## In2GaAlSe6 in #146
SevenNet-0 (machine-learned potential) results
remark: without LO-TO splitting
highest-frequency Γ mode without LO–TO splitting: 260 cm^-1

## ordered In0.75Al0.25 in #123
WC results
remark: without LO-TO splitting
highest-frequency Γ mode without LO–TO splitting: 185 cm^-1

## titanium dioxide-II in #60
PBEsol results
remark: without LO-TO splitting
highest-frequency Γ mode without LO–TO splitting: 804 cm^-1
experiment: TiO2 (rutile, P42/mnm): highest zone-centre phonon 826 cm⁻¹ (Raman)

## alpha-platinum dioxide in #164, +1.2% (0001) biaxial strain
LDA results
remark: without LO-TO splitting
highest-frequency Γ mode without LO–TO splitting: 565 cm^-1
experiment: unstrained PtO2 (α, P-3m1): highest zone-centre phonon 560 cm⁻¹ (Eg, highest of Raman-active modes only, Raman scattering)

## ordered InP0.5As0.5 in #115, +3.6% shear, axes [110] and [001]
GFN1-xTB (tight binding) results
remark: without LO-TO splitting
highest-frequency Γ mode without LO–TO splitting: 330 cm^-1

## HfZrO4 in P-4m2, +1% biaxial strain in the (001) plane
SevenNet-0 (machine-learned potential) results
remark: without LO-TO splitting
highest-frequency Γ mode without LO–TO splitting: 612 cm^-1

## CoNi3CuAl5 in P4mm
SevenNet-0 (machine-learned potential) results
remark: without LO-TO splitting
highest-frequency Γ mode without LO–TO splitting: 326 cm^-1

## Li4SrTe2Br2 in P4/mmm
PBE results
remark: without LO-TO splitting
highest-frequency Γ mode without LO–TO splitting: 419 cm^-1

## ordered Al0.75In0.25As in #215
PBE results
remark: without LO-TO splitting
highest-frequency Γ mode without LO–TO splitting: 351 cm^-1

## CdTiSb2 in #160
PET-OMAD-S (machine-learned potential) results
remark: without LO-TO splitting
highest-frequency Γ mode without LO–TO splitting: 233 cm^-1

## NaBaTiBiO6 in #216
PBE results
remark: without LO-TO splitting
highest-frequency Γ mode without LO–TO splitting: 722 cm^-1

## In4Ga2Sb3As3 in Cm
PET-OMAD-S (machine-learned potential) results
remark: without LO-TO splitting
highest-frequency Γ mode without LO–TO splitting: 225 cm^-1